CuFe₇C₂ in #123, biaxial ε∥ = -1%, (001) plane
functional: DFT (PBE)
theoretical E_gap: 0.00 eV

NaTaO₃ (sodium metatantalate) in #161
functional: DFT (PBEsol)
theoretical E_gap: 2.80 eV
experimental value: NaTaO3 (perovskite, Pnma): band gap = 3.96 eV

hcp elemental cadmium
functional: AM05
theoretical E_gap: 0.00 eV
experimental value: band gap = 0 eV (a metal, no gap)

cubic Laves phase Be₂Ta, at 12 GPa
functional: PW91
theoretical E_gap: 0.00 eV

Cu₂ZnHfSe₄ in #82, uniaxial strain ∥ [001]: +2%, transverse dimensions constant
functional: WC
theoretical E_gap: 0.94 eV

Bi5SbSe4Te5 in Cm, +2.4% biaxial strain in the (001) plane, other dimensions held
functional: HSE06@PBE
theoretical E_gap: 0.32 eV

InAl7N8 in Cm
functional: HSE06@PBE
theoretical E_gap: 4.46 eV

W₃MnCo₄P₄ in #6, biaxial ε∥ = +0.8%, (010) plane
functional: DFT (PBEsol)
theoretical E_gap: 0.00 eV

MgCdZn₄O₆ in #10, biaxial ε∥ = +0.8%, (001) plane
functional: DFT (PBE)
theoretical E_gap: 0.65 eV

TiSiO₄ (titanium orthosilicate) in #150
functional: DFT (LDA)
theoretical E_gap: 3.67 eV

Cs₂AgSbCl₆ (caesium silver antimony chloride) in #139
functional: PBEsol+D3
theoretical E_gap: 1.16 eV

Ta₆HfC₇ in #71
functional: DFT (r2SCAN)
theoretical E_gap: 0.00 eV

ReO3-type molybdic anhydride in #221
functional: DFT (r2SCAN)
theoretical E_gap: 0.18 eV
experimental value: MoO3 (α): band gap = 3.0 eV (approximate, reported values vary from 2.7 to 3.2 eV)

Li₂ZrWO₆ in #146, biaxial ε∥ = -1.5%, (0001) plane
functional: DFT (PBE)
theoretical E_gap: 3.15 eV

Cd₃InPAs₂ in #187
functional: RPBE
theoretical E_gap: 0.00 eV

Al2AsSb in R3m
functional: PBE0
theoretical E_gap: 1.96 eV